DFT results

SrZn₂As₂ (P3̄m1, #164) by LDA -> computed smallest direct gap 0.309 eV
GaVO₄ (I4̄m2, #119) by PBE0 -> computed smallest direct gap 2.506 eV
cubic BaZrO₃ (Pm3̄m, #221), ε_biax = +1.6% in the (110) plane, all other strains zero by PBE -> computed smallest direct gap 3.233 eV; vs lab value: unstrained BaZrO3 (cubic perovskite, Pm-3m): smallest direct gap 5.3 eV (Gamma-Gamma)
2H-Si₀.₅Ge₀.₅, +1.5% isotropic strain within the (0001) plane by PBE0 -> computed smallest direct gap 1.539 eV
Hf₃Si₃N₈ (R3, #146), ε_[0001] = +0.75%, uniaxial by HSE06@PBE -> computed smallest direct gap 4.019 eV
Al2GaP2As (P3m1) by HSE06+D3(BJ) -> computed smallest direct gap 2.420 eV
Sb₂SeTe₂, 2D sheet, ε_biax = +2.4% in plane by HSE06@PBE -> computed smallest direct gap 1.148 eV
Pb₂Ti₄O₉F₂ (C2/m, #12), shear strain of +3.38% between the [010] and [100] directions by HSE06 -> computed smallest direct gap 4.054 eV
Pb₂Nb₂O₇ (Fd3̄m, #227), -2.4% isotropic strain within the (001) plane by HSE06@PBE -> computed smallest direct gap 2.469 eV
ordered ZnS₀.₅Se₀.₅ (P4̄m2, #115) by PBEsol -> computed smallest direct gap 1.544 eV
ordered CdS₀.₇₅Se₀.₂₅ (Cm, #8), P = 6 GPa by PBE -> computed smallest direct gap 1.082 eV
Sc2InN3 (P-3m1) by PW91 -> computed smallest direct gap 2.145 eV
ordered Ba₃Si₀.₅Ge₀.₅O₅ (I4̄2m, #121) by PBE -> computed smallest direct gap 3.188 eV
smithsonite (ZnCO₃) (R3̄c, #167), +1.5% isotropic strain within the (0001) plane by GW (G0W0@PBE) -> computed smallest direct gap 7.048 eV
TeO2 (P43212) by revTPSS -> computed smallest direct gap 3.059 eV; vs lab value: smallest direct gap 3.79 eV (alpha-TeO2 (paratellurite), powder, diffuse reflectance spectroscopy)
clinopyroxene MgGeO3 (C2/c) by revPBE -> computed smallest direct gap 2.704 eV; vs lab value: MgGeO3 (Pbca): optical gap 5.68 eV (polycrystal, 295 K, diffuse reflectance)
InAlAsSb (Pmm2), on the lattice of GaAlAsSb by PBE -> computed smallest direct gap 0.521 eV
Lu2TaNbO8 (P2) by HSE06 -> computed smallest direct gap 5.238 eV
2H-CuScO₂ by PBE0 -> computed smallest direct gap 4.615 eV; vs lab value: CuScO2 (3-layer polytype, R-3m): optical gap 3.88 eV (powder, UV-vis absorption spectra)
TaNbO5 (Pmm2), +1.12% shear strain between [100] and [001] by r2SCAN -> computed smallest direct gap 3.002 eV
TiSi5N8 (Pm) by LDA -> computed smallest direct gap 2.254 eV
GeBi₂Sb₂S₇ (P3m1, #156) by HSE06@PBE -> computed smallest direct gap 0.948 eV
InTeI, 2D sheet, uniaxial Δa/a_0 = +3%, with a the shortest lattice vector by HSE06@PBE -> computed smallest direct gap 2.598 eV
Al5P4As (I-4) by GW (G0W0@PBE) -> computed smallest direct gap 2.647 eV